Calculated properties

CsCl-type ThBi was studied in DFT (r2SCAN), where its cell volume per atom equals 30.6 A^3/atom.
Measurements on unstrained BaMg2Si2O7 (C2/c) find a volume of 13.19 Å³/atom (diffraction). BaMg2Si2O7 (space group C2/c) (+1.5% biaxial strain in the (001) plane) was studied in DFT (PBEsol), where its cell volume per atom equals 13.3 A^3/atom.
When InTe (Fm-3m) at ambient pressure is measured, the volume is 29.22 Å³/atom (diffraction). Within hybrid DFT (HSE06), InTe (space group #221) (P = 1.5 GPa) is found to have a cell volume per atom of 27.2 A^3/atom.
C2H6Zn (space group P21/c) (at 2 GPa) was studied in r²SCAN+D4, where its cell volume per atom equals 8.1 A^3/atom.